Calculated properties

Crystal	Space group	System	Method	Remark	Result	experimental value
ordered Zn$_{0.5}$Hg$_{0.5}$Se$_{0.5}$Te$_{0.5}$	P3m1	-	PET-MAD-S 1.6 (machine-learned potential)	-	enthalpy of formation -0.45 eV/atom	-
ordered W$_{0.5}$Mo$_{0.5}$Te$_2$	Cc	-	optB88-vdW	doubtful	CBM effective mass 0.60 mₑ	-
Zr$_3$SSe$_5$	-	two-dimensional structure	DFT-PBE	-	calculated energy band gap 0.55 eV	-
NiPt	R-3m	at 1.5 GPa	DFT-PBEsol	-	electronic DOS in a window of about ±0.2 eV centered on the Fermi energy 1.477 states/eV per atom; average band velocity magnitude at E$_F$ 3.336 10⁵ m/s; spin polarization around the Fermi energy -62.84 %; largest local spin magnetic moment μ$_{spin}$ 0.783 μB	Ni0.5Pt0.5 (alloy, Fm-3m) at ambient pressure: ordered moment 0.28 μB (for Ni, magnetic diffuse neutron scattering)
BSb	P$\bar{6}$m2	-	DFT (LDA)	-	modulus of rigidity (Hill average) 31.26 GPa; E$_{VRH}$ 77.87 GPa; elastic stiffness c11 268.4 GPa; elastic stiffness c12 90.08 GPa; elastic stiffness c13 1.93 GPa; elastic stiffness c33 20.95 GPa	-
L10 FeNi	P4/mmm	-	EAM (force field)	without LO-TO splitting	highest-frequency Γ mode without LO–TO splitting 297 cm⁻¹	-
SnC	P63/mmc	-	DFT-PBEsol	-	volumetric mass density 6.959 g cm⁻³; nearest-neighbor distance averaged over all atoms 2.136 Å; a 3.700 Å; unit-cell edge length c 5.261 Å; average of the 5 shortest interatomic distances from the Sn site 2.334 Å	-
MgInGaSnN4	Pm	-	DFT-r2SCAN	-	enthalpy of formation -0.39 eV/atom	-
ordered Si$_{0.5}$Ge$_{0.5}$	P3m1	-1.5% uniaxial strain along [1-100], other dimensions held	DFT-PBE	-	lowest zone-center optical phonon frequency (negative if imaginary) 60.94 cm⁻¹	-
Au$_3$Ga	Pm$\bar{3}$m	-	SCAN	-	enthalpy of formation -0.03 eV/atom	-
ScAl$_2$B$_5$P$_8$	Cm	-	DFT-r2SCAN	-	atomic volume 15.0 Å³/atom	-
ordered Cd$_{0.5}$Zn$_{0.5}$S	P$\bar{4}$m2	-	DFT-PBE	-	calculated energy band gap 1.31 eV	-
body-centered tetragonal ZnO	-	-	MACE-MPA-0 (machine-learned potential)	-	atomic volume 13.0 Å³/atom	ZnO (P63mc): volume 11.90 Å³/atom (298 K, diffraction)
Pb$_3$ZrTi$_2$O$_9$	Cmm2	-	DFT-PBE	-	enthalpy of formation -2.36 eV/atom	-
NbAl	P$\bar{6}$m2	-	DFT-r2SCAN	-	atomic volume 17.2 Å³/atom	-
LaPt$_5$	P6/mmm	+3% biaxial strain in the (0001) plane, other dimensions held	DFT-PBEsol	doubtful	electronic DOS in a window of about ±0.2 eV centered on the Fermi energy 0.686 states/eV per atom	-
HfTaC$_2$	P4/mmm	-	DFT-PBEsol	-	elastic stiffness c13 125.2 GPa; elastic stiffness c33 657.2 GPa; elastic stiffness c44 189.4 GPa	-
rutile CoF$_2$	-	-	HSE03	-	total magnetic moment per atom 1.00 μB per atom	-
ordered Sn$_{0.5}$Ge$_{0.5}$S$_2$	P2/m	+6.75% shear strain between [010] and [001]	DFT (LDA)	-	calculated energy band gap 0.37 eV	-
cubic RbPbI$_3$	Pm$\bar{3}$m	-	revPBE	-	incompressibility 13 GPa	-
CuPt-ordered InAs$_{0.5}$Sb$_{0.5}$	R3m	-	DFT-PBE	without LO-TO splitting	highest-frequency Γ mode without LO–TO splitting 195 cm⁻¹	-
Na$_3$Bi$_2$PS$_6$	P$\bar{3}$m1	-	MACE-MPA-0 (machine-learned potential)	-	lowest zone-center optical phonon frequency (negative if imaginary) -244.3 cm⁻¹	-
HfN	P6$_3$/mmc	-	DFT (LDA)	doubtful	average band velocity magnitude at E$_F$ 5.041 10⁵ m/s	-
Pb$_2$HgTe$_3$	Immm	-	DFT (LDA)	-	atomic volume 30.2 Å³/atom	-
Pb$_2$SnTiSe$_6$	Pmm2	-	SevenNet-0 (machine-learned potential)	-	enthalpy of formation -0.58 eV/atom	-
Ba2FeTaO6	P4/mmm	-	PET-OMat-S (machine-learned potential)	not the ground state	atomic volume 13.9 Å³/atom	-
PtNiCu$_2$	C2/m	+1.5% biaxial strain in the (010) plane	PET-OMat-S (machine-learned potential)	-	atomic volume 12.8 Å³/atom	-
ZrSSe	-	sheet	DFT-PBEsol	doubtful	IP 5.75 eV	-
Ti$_4$CN$_2$	I4/mmm	-	PET-MAD-S 1.6 (machine-learned potential)	-	atomic volume 11.0 Å³/atom	-
perovskite LuCrO$_3$	-	at 9 GPa	PBE0	not the ground state	total magnetic moment per atom 0.60 μB per atom	-
SbTaS$_4$	Cm	-	vdW-DF-cx	-	electronic DOS in a window of about ±0.2 eV centered on the Fermi energy 0.228 states/eV per atom	-
Bi1 Ge1 Sb1 Te4	No. 12	-1% biaxial strain in the (010) plane	DFT-PBEsol	doubtful: the average over energy may be far from the value at the Fermi level itself, and can even change the other way	electronic DOS in a window of about ±0.4 eV centered on the Fermi energy 0.441 states/eV per atom	-